## Na<sub>2</sub>FCl [P4/mmm, No. 123]
GGA-PBE results
remark: doubtful: it includes the strain energy of another functional's geometry
heat of formation: -2.15 eV per atom

## SnSiGe<sub>2</sub> [P-4m2, No. 115], +1.2% axial strain in the [001] direction
PET-MAD-S 1.6 (machine-learned potential) results
strain energy: 0.805 meV atom⁻¹
uniaxial stress σ (positive in tension): 0.868 GPa

## MnGa<sub>4</sub> [Im-3m, No. 229], -3% axial strain in the [110] direction
GGA-PBE results
mass density: 6.359 g/cm^3
nearest-neighbor distance averaged over all atoms: 2.414 Å
minimum first-shell distance around Ga: 2.391 Å
distance from Ga to its farthest first-shell neighbor: 2.448 Å
mean lateral strain ε<sub>lat</sub>: 0.736 %

## Li (lithium metal) [Im-3m, No. 229]
r²SCAN results
V/N: 21.2 A^3/atom
lab value: volume 21.63 Å³/atom (293 K, diffraction)

## SbIn [C2/m, No. 12], fixed AgIn cell
GGA-PBE results
N(E) within ~0.2 eV of E<sub>F</sub>: 0.496 states/eV per atom
mean Fermi speed: 13.68 10⁵ m/s
direction-averaged ω<sub>p</sub>: 11.58 eV
direction-averaged ρλ: 5.687 10⁻¹⁶ Ω m²

## VZnAs [C2]
MACE-MPA-0 (machine-learned potential) results
compression modulus: 117 GPa

## Mg<sub>3</sub>CdN<sub>2</sub>I<sub>2</sub> [Cmm2, No. 35], +0.8% axial strain in the [010] direction
PBE+D3 results
strain energy: 0.469 meV atom⁻¹
uniaxial stress σ (positive in tension): 0.801 GPa

## cubic CsPbBr3 [Pm-3m]
LDA (VWN) results
m<sub>e</sub>*: 0.21 m₀

## MgCdZn<sub>2</sub>S<sub>4</sub> [Pm, No. 6]
HSE06@PBE results
calculated band-gap energy: 2.93 eV

## Na<sub>2</sub>ScBiSb [P4/nmm, No. 129], external pressure of 1.5 GPa
rVV10 results
N(E) within ~0.2 eV of E<sub>F</sub>: 0.822 states/eV per atom

## HfCr2Ta3N6 [Pmm2]
GGA-PBE results
mass density: 12.03 g/cm^3
nearest-neighbor distance averaged over all atoms: 2.160 Å
cell parameter a: 3.093 Å
cell length b: 4.337 Å
unit-cell parameter c: 9.359 Å
mean bond length between the Cr site and its 6 nearest neighbours: 2.165 Å

## SnGe [I-4m2]
DFT-LDA results
N(E) within ~0.2 eV of E<sub>F</sub>: 0.413 states/eV per atom
mean Fermi speed: 12.66 10⁵ m/s

## In2GaAl3N6 [Cm]
GGA-PBE results
heat of formation: -0.73 eV per atom

## strontium carbide-II [C2/c, No. 15]
DFT-LDA results
m<sub>e</sub>*: 0.49 m₀

## Na5LiSe6 [P-62m], at 1.5 GPa
SCAN results
remark: doubtful: the k-mesh, or the interpolation on it, may be too coarse
N(E) within ~0.4 eV of E<sub>F</sub>: 0.198 states/eV per atom

## Ge<sub>3</sub>Si [P3m1, No. 156]
PET-OMAD-S (machine-learned potential) results
lowest ω<sub>opt</sub>(Γ) (< 0 if imaginary): 51.35 1/cm

## BP (boron phosphide) [R-3m, No. 166]
GGA-PBE results
hole effective mass m<sub>h</sub>* harmonically averaged over directions: 0.264 m₀

## NbTi3O8 [C2/m]
PET-MAD-S 1.6 (machine-learned potential) results
V/N: 10.8 A^3/atom

## Ni<sub>2</sub>PdSn [F-43m, No. 216]
revPBE results
V/N: 14.6 A^3/atom

## Lu2Mn2Ge3Si [Immm]
GGA-PBE results
net magnetic moment μ: 0.54 μB per atom

## GeC (germanium carbide) [P6<sub>3</sub>/mmc, No. 194], external pressure of 1.5 GPa
DFT-LDA results
remark: without LO-TO splitting
highest phonon wavenumber at q = 0 (without LO–TO splitting): 902 1/cm

## Lu<sub>3</sub>Sb<sub>5</sub>O<sub>12</sub> [I-43m, No. 217], fixed Eu<sub>3</sub>Sb<sub>5</sub>O<sub>12</sub> cell
GGA-PBEsol results
nearest-neighbor distance averaged over all atoms: 2.037 Å
mean bond length between the Lu site and its 4 nearest neighbours: 2.218 Å

## CdCl2-type cobalt(II) chloride [R-3m, No. 166], -0.8% axial strain in the [11-20] direction
vdW-DF-C09 results
lowest ω<sub>opt</sub>(Γ) (< 0 if imaginary): 166.1 1/cm

## rock-salt vanadium nitride [Fm-3m, No. 225]
GFN1-xTB (tight binding) results
isotropic aggregate V<sub>P</sub>: 5.844 km/s
v<sub>t</sub> (polycrystal): 2.616 km/s
θ<sub>D</sub> from the mean sound velocity: 434.5 K
lab value: Debye temperature 420 K (B1, calorimetric, computed per mole of metal atoms only, low-temperature specific heat)

## double perovskite Ba<sub>2</sub>CaIrO<sub>6</sub>
GGA-PBE results
remark: not the ground state
net magnetic moment μ: 0.29 μB per atom

## CsCl-type rubidium bromide
GGA-PBE results
remark: without LO-TO splitting
highest phonon wavenumber at q = 0 (without LO–TO splitting): 62 1/cm
lab value: RbBr (Fm-3m): highest zone-centre phonon 88 cm⁻¹ (film, far-infrared transmission)

## NiAg2 [I4/mmm]
WC results
remark: doubtful
N(E) within ~0.2 eV of E<sub>F</sub>: 0.663 states/eV per atom

## In<sub>5</sub>P<sub>3</sub>As<sub>2</sub> [R3m, No. 160], +0.5% axial strain in the [0001] direction
GGA-PBEsol results
mean lateral strain ε<sub>lat</sub>: -0.111 %

## K<sub>2</sub>NaAlF<sub>6</sub> (dipotassium sodium hexafluoroaluminate) [Fm-3m, No. 225]
GGA-PBEsol results
remark: without LO-TO splitting
highest phonon wavenumber at q = 0 (without LO–TO splitting): 574 1/cm
lab value: highest zone-centre phonon 590 cm⁻¹ (infrared band)

## AgCu2Sn [Pm]
r²SCAN results
V/N: 15.8 A^3/atom

## Hg₂AsBr [P3m1, no. 156]
GGA-PBE results
V/N: 29.2 A^3/atom

## AuInO2 [P4mm], on the lattice of AuGaO2
PBE+D3(BJ) results
N(E) within ~0.2 eV of E<sub>F</sub>: 0.667 states/eV per atom
mean Fermi speed: 2.137 10⁵ m/s